Formula & Symmetry & System & Functional & Remark & Calculated band gap [eV] & measured \\
\hline
antifluorite Mg2Si & - & - & HSE06@PBE & - & 0.62 & band gap 0.78 eV (anti-fluorite) \\
KF & Fm-3m & -1% uniaxial strain along [001] & GW (G0W0 from LDA) & - & 10.22 & unstrained KF (rocksalt, Fm-3m): band gap 10.7 eV \\
Bi4GeTe7 & P-3m1 & biaxial ε_∥ = +1.5%, (0001) plane & GGA-PBE & - & 0.35 & unstrained Bi4GeTe7 (P-3m1): band gap 0.21 eV (powder, temperature dependence of resistivity in the intrinsic region) \\
SSeW & P-6m2 & - & PBE+D3(BJ) & - & 0.57 & SSeW (P3m1): optical gap 1.9 eV (film, 1 layer, 0 K, photoluminescence) \\
MgO2Zn & C2/m & ε_[001] = -1%, uniaxial & revPBE & - & 2.48 & Mg0.5Zn0.5O (alloy): band gap 4.5 eV (film) \\
Mg2Co3Pt3C2 & P-4m2 & - & WC & - & 0.00 & - \\
GeNi4Si & C2/m & - & LDA & - & 0.00 & - \\
cubic O3SrZr & - & - & LDA & - & 3.25 & - \\
AlGaO4Zn & Imma & - & PBE0@PBE & - & 5.81 & - \\
AgLaO7Ta2 & I-4m2 & ε_[110] = -2%, uniaxial & HSEsol & - & 2.67 & - \\
BrFeNiP & - & isolated sheet, in-plane uniaxial ε = -1.6%, ⊥ shortest lattice translation & GGA-PBEsol & - & 0.00 & - \\
Cd4S3Se & P3m1 & - & LDA & - & 0.54 & - \\
AlGa3In2N6 & P3m1 & - & HSE06@PBE & - & 1.64 & - \\
AlO4P & P3_121 & at 15 gigapascals & HSE & - & 8.35 & AlO4P (phase not stated) at ambient pressure: optical gap 8.1 eV \\
CaNb2O6Ta & Cm & lattice fixed to that of BaTaNb2O6 & GGA-PBE & - & 0.00 & - \\
C3Hf2NZr2 & R3m & ε_[0001] = +3%, uniaxial & GGA-PBEsol & - & 0.00 & - \\
MoS3TeW & P3m1 & - & LDA & - & 0.52 & - \\
W3MoS4Se4 & Cm & +0.8% biaxial strain in the (100) plane & PBE0@PBE & - & 1.92 & - \\
O3Y2 & R-3c & - & HSE & - & 6.08 & O3Y2 (Ia-3): band gap 5.6 eV (approximate) \\
Al2Ga3N5 & R3m & - & HSE & - & 3.64 & Al0.4Ga0.6N (alloy, wurtzite, P63mc): band gap 4.22 eV (film, 295 K, optical transmission) \\
SrLi4CTe & R3m & at 6 GPa & PW91 & doubtful: the gap is so narrow that the bands may be crossed or inverted & 0.05 & - \\
GeSnTe2 & R-3m & +3.6% (0001) biaxial strain, out-of-plane dimension fixed & PBE0 & - & 1.05 & - \\
Br8NiZn3 & - & isolated sheet & HSE & - & 3.57 & - \\
AsClMg2 & P3m1 & biaxial ε_∥ = -2.4%, (0001) plane & HSE06@PBE & - & 1.79 & - \\
LiNbO3 & C2/m & - & LDA & - & 3.51 & LiNbO3 (R3c): optical gap 3.81 eV (optical absorption) \\
B2 AlRh & - & at 12 gigapascals & rSCAN & - & 0.00 & - \\
AsGaInSb & R3m & +2% (0001) biaxial strain, out-of-plane dimension fixed & PBE+D3(BJ) & - & 0.00 & - \\
AlN & - & isolated sheet & GLLB-SC & - & 6.12 & - \\
CaF2 & Pmc21 & +2.25% shear strain between [100] and [010] & PW91 & - & 6.32 & unstrained CaF2 (Fm-3m): band gap 11.92 eV \\
cubic BaPbO3 & Pm-3m & - & vdW-DF & - & 0.00 & - \\
O2PbSeZr & P4/mmm & at 20 gigapascals & B3LYP & doubtful: the cells may differ in a second way, such as a distortion that only some of them made, so their differences needn't come from the stated change & 1.93 & - \\
Co3Cu3InNi & P-6m2 & - & GGA-PBE & - & 0.00 & - \\